Within SOGGA, a (100) film of In2Te (about 9 Å thick, with Ag for the outermost In) is found to have a density of states within about 0.2 eV of the Fermi energy of 0.527 states/eV per atom.
a Ni2CuIn2(10-10) slab [P-3m1] (10.7-Å-thick slab) was studied in N12, where its density of states within about 0.2 eV of the Fermi energy equals 0.522 states/eV per atom.
FeRhPd [P4/nmm] was studied in DFT (r2SCAN), where its density of states within about 0.2 eV of the Fermi energy equals 0.923 states/eV per atom, its near-EF spin polarization equals -17.23 % and its largest atomic spin magnetic moment equals 3.207 μB.
A (10-11)-cut slab of Ti3In2 (~8 Å thick ({411} of the parent cubic lattice), outermost In replaced by Al) was studied in MGGAC, where its density of states within about 0.2 eV of the Fermi energy equals 0.615 states/eV per atom, its near-EF spin polarization equals 0.30 % and its largest atomic spin magnetic moment equals 1.112 μB.
an YFeCrSi2(100) slab [I-4m2] (5.8-Å-thick slab) was studied in WC, where its density of states within about 0.2 eV of the Fermi energy equals 0.661 states/eV per atom, its near-EF spin polarization equals -15.74 % and its largest atomic spin magnetic moment equals 2.854 μB.
a TiRhPtZn(100) slab [I-4m2] (8.0-Å-thick slab) was studied in AM05, where its density of states within about 0.2 eV of the Fermi energy equals 0.758 states/eV per atom.
an Ir2Pt(100) slab [I4/mmm] (9.6-Å-thick slab) was studied in optB86b-vdW, where its density of states within about 0.2 eV of the Fermi energy equals 1.454 states/eV per atom.
Pd5Cu2Sb [I4/mmm] was studied in DFT (r2SCAN), where its density of states within about 0.2 eV of the Fermi energy equals 0.413 states/eV per atom.
A freestanding sheet of NaOsOCl4 [C2/m] (number of layers: 2) was studied in v2-sregTM (remark: doubtful), where its density of states within about 0.2 eV of the Fermi energy equals 0.604 states/eV per atom, its near-EF spin polarization equals -33.80 % and its largest atomic spin magnetic moment equals 0.312 μB.
a Sc6MnAs2(10-10) slab [P-62m] (18.7-Å-thick slab) was studied in DFT (PBEsol), where its density of states within about 0.2 eV of the Fermi energy equals 0.827 states/eV per atom.
The (100) surface of BaZn2Al5 [Immm] (4.2 Å film) was studied in hybrid DFT (HSE06) (remark: doubtful), where its density of states within about 0.2 eV of the Fermi energy equals 0.482 states/eV per atom.
The (100) surface of CrP2 [C2/m] (10.6 Å film) was studied in HSE03, where its density of states within about 0.2 eV of the Fermi energy equals 0.255 states/eV per atom.
The (001) surface of Fe2Al3 [I4/mmm] (7.1 Å film) was studied in DFT (r2SCAN), where its density of states within about 0.2 eV of the Fermi energy equals 0.508 states/eV per atom and its largest atomic spin magnetic moment equals 0.056 μB.
Within HSEsol, a VW3Cr4(110) slab [P4/mmm] (10.5-Å-thick slab) is found to have a density of states within about 0.2 eV of the Fermi energy of 0.565 states/eV per atom.
IrRhZnSi [F-43m] was studied in hybrid DFT (HSE06), where its density of states within about 0.2 eV of the Fermi energy equals 0.290 states/eV per atom and its average band velocity magnitude at EF equals 5.299 10⁵ m/s.
Within hybrid DFT (HSE06), bct Sn [I4/mmm] is found to have a density of states within about 0.2 eV of the Fermi energy of 0.473 states/eV per atom and an average band velocity magnitude at EF of 17.02 10⁵ m/s.
The (100) surface of SrAu2ZnSn [I-4m2] (11.0 Å film) was studied in hybrid DFT (HSE06), where its density of states within about 0.2 eV of the Fermi energy equals 0.370 states/eV per atom.
Within hybrid DFT (HSE06), a Sc3Ru2Al(110) slab [P4/mmm] (9.1-Å-thick slab) (remark: doubtful) is found to have a density of states within about 0.2 eV of the Fermi energy of 0.464 states/eV per atom.
a La3PdGa3Ge2(10-10) slab [P-62m] (12.5-Å-thick slab) was studied in hybrid DFT (HSE06), where its density of states within about 0.2 eV of the Fermi energy equals 0.369 states/eV per atom.
Within DFT (PBEsol), LaCo2P2 [P4/nmm] is found to have a density of states within about 0.2 eV of the Fermi energy of 0.609 states/eV per atom, a near-EF spin polarization of 8.80 % and a largest atomic spin magnetic moment of 0.574 μB. In the lab, LaCo2P2 (tetragonal ThCr2Si2-type, I4/mmm) shows an ordered moment of 0.44 μB (for Co, neutron powder diffraction).
Within DFT (PBEsol), La3N2S [P-3m1] is found to have a density of states within about 0.2 eV of the Fermi energy of 0.239 states/eV per atom, a VRH shear modulus G of 57.96 GPa, an E_Hill of 148.7 GPa, an elastic stiffness coefficient c11 of 183.4 GPa, an elastic stiffness coefficient c12 of 76.01 GPa and an elastic stiffness coefficient c13 of 80.83 GPa.
Within BLYP, an Ir2Co(100) slab [C2/m] (4.7-Å-thick slab) is found to have a density of states within about 0.2 eV of the Fermi energy of 1.537 states/eV per atom, a near-EF spin polarization of -15.20 % and a largest atomic spin magnetic moment of 1.310 μB.
Ga4N2PAs [Cm] was studied in r2SCAN+D4, where its density of states within about 0.2 eV of the Fermi energy equals 0.086 states/eV per atom.
The (010) surface of Y3GaSi3 [Imm2] (10.4 Å film) was studied in DFT (r2SCAN), where its density of states within about 0.2 eV of the Fermi energy equals 0.546 states/eV per atom.
Within DFT (r2SCAN), the (11-20) surface of La5NS4 [R-3m] (4.0 Å film) is found to have a density of states within about 0.2 eV of the Fermi energy of 0.919 states/eV per atom.
a SrY4Rh5(110) slab [P4/mmm] (7.2-Å-thick slab) was studied in hybrid DFT (HSE06) (remark: doubtful), where its density of states within about 0.2 eV of the Fermi energy equals 0.559 states/eV per atom.
Within HSE06+D3(BJ), a sheet of KOsOBr4 [C2/m] (2 layers) (remark: doubtful) is found to have a density of states within about 0.2 eV of the Fermi energy of 0.258 states/eV per atom, a near-EF spin polarization of -27.48 % and a largest atomic spin magnetic moment of 0.167 μB.
Within hybrid DFT (HSE06), a VPdAu(100) slab [I4mm] (11.0-Å-thick slab) is found to have a density of states within about 0.2 eV of the Fermi energy of 0.609 states/eV per atom.
a Ti3Ir(110) slab [Fm-3m] (4.4-Å-thick slab) was studied in hybrid DFT (HSE06), where its density of states within about 0.2 eV of the Fermi energy equals 0.903 states/eV per atom.
a MgZr2Sn(100) slab [I4/mmm] (8.6-Å-thick slab) was studied in DFT (r2SCAN), where its density of states within about 0.2 eV of the Fermi energy equals 0.856 states/eV per atom.
The (11-20) surface of HfTiN2 [P63/mmc] (4.6 Å film) was studied in optB88-vdW, where its density of states within about 0.2 eV of the Fermi energy equals 0.657 states/eV per atom.
an Ag5SF4(100) slab [I4/m] (7.8-Å-thick slab) was studied in OFR2, where its density of states within about 0.2 eV of the Fermi energy equals 0.412 states/eV per atom.